Within HSE06 hybrid DFT, MgKRbH4 (space group I4mm, #107) (5 GPa) is found to have a calculated minimum direct band gap of 4.885 eV.
Within RS-DDH, Zn2SSe (space group P-4m2, #115) is found to have a calculated minimum direct band gap of 2.780 eV.
InZnCsF6 (space group P312, #149) was studied in DSH, where its calculated minimum direct band gap equals 11.29 eV.
Within PBE0, B2NP (space group Pmn2_1, #31) (9 GPa) is found to have a calculated minimum direct band gap of 2.336 eV.
Within r2SCANh, SnPb2Mg2S5 (space group R3m, #160) (3 GPa) is found to have a calculated minimum direct band gap of 1.378 eV.
PdSr2H4 (space group I4/mmm, #139) was studied in HSE06 hybrid DFT, where its calculated minimum direct band gap equals 1.875 eV, its harmonic average of the effective mass of holes over crystal directions equals 0.848 m_e, its G_Hill equals 20.48 GPa, its VRH Young's modulus equals 52.19 GPa, its stiffness matrix element C11 equals 83.07 GPa and its stiffness matrix element C12 equals 11.48 GPa.
PtMnO3 (space group R-3, #148) was studied in r2SCAN meta-GGA, where its calculated minimum direct band gap equals 1.488 eV.
zincblende MgTe (-1% strain applied along the [110] axis) was studied in DSH, where its calculated minimum direct band gap equals 3.683 eV. As measured, unstrained MgTe (F-43m) has a band gap of 3.5 eV (quoted in the Experimental column of Table 1).
Zn7HgS6Te2 (space group P3m1, #156) (+1% biaxial strain parallel to (0001)) was studied in r2SCAN+SOC, where its calculated minimum direct band gap equals 0.233 eV.
BeCaAsH (space group P3m1, #156) was studied in r2SCAN meta-GGA, where its calculated minimum direct band gap equals 2.551 eV.
Within DFT (PBEsol), BiBa4P3O10 (space group P1, #1) (remark: doubtful) is found to have a calculated minimum direct band gap of 2.308 eV.
Sn2CaTe3 (space group P-3m1, #164) was studied in HSE06 hybrid DFT, where its calculated minimum direct band gap equals 0.960 eV.
Within HSE06 hybrid DFT, MgCaS2 (space group P4/mmm, #123) is found to have a calculated minimum direct band gap of 3.367 eV and a harmonic average of the effective mass of holes over crystal directions of 0.458 m_e.
Within HSE06 hybrid DFT, Cu3PSe4 (space group P-43m, #215) (+1% biaxial (001) strain at constant perpendicular cell length) (remark: doubtful) is found to have a calculated minimum direct band gap of 0.673 eV. Measurements on unstrained Cu3PSe4 (Pmn21) find a band gap of 1.35 eV (optical band gap).
Within HSE06 hybrid DFT, irarsite (IrAsS) (space group P2_13, #198) is found to have a calculated minimum direct band gap of 3.053 eV.
Within HSE06 hybrid DFT, NaLi2AlF6 (space group R-3) is found to have a calculated minimum direct band gap of 10.05 eV.
Within HSE06 hybrid DFT, SnGe7 (space group Pmm2, #25) (remark: doubtful) is found to have a calculated minimum direct band gap of 0.216 eV. In experiments on SnGe7 (alloy, Fd-3m), the band gap is 0.46 eV (film, 295 K, photoluminescence peak).
Within HSE06 hybrid DFT, Mg2RaSeS2 (space group Immm, #71) is found to have a calculated minimum direct band gap of 3.175 eV.
Within r2SCAN meta-GGA, Ba4SbICl4 (space group Cm) (+1.5% uniaxial strain along [010], other dimensions held) is found to have a calculated minimum direct band gap of 1.998 eV.
HgMgS2 (space group Cm, #8) was studied in r2SCAN meta-GGA, where its calculated minimum direct band gap equals 2.018 eV.
Within HSE06 hybrid DFT, ZnMg2N2 (space group C2/m, #12) is found to have a calculated minimum direct band gap of 1.712 eV, a G_Hill of 46.77 GPa, a VRH Young's modulus of 121.7 GPa, a Poisson's ratio from the Hill-averaged bulk and shear moduli of 0.301, a vL (polycrystal) of 6.811 km/s and a polycrystalline transverse sound velocity of 3.635 km/s.
Ge5S2Se2Te (space group R3m, #160) was studied in M06-SX, where its calculated minimum direct band gap equals 1.196 eV.
Within DSH, ScIn2N3 (space group Imm2) is found to have a calculated minimum direct band gap of 2.361 eV.
Within HSEsol, Mg5CaP4 (space group P-3m1, #164) is found to have a calculated minimum direct band gap of 2.734 eV.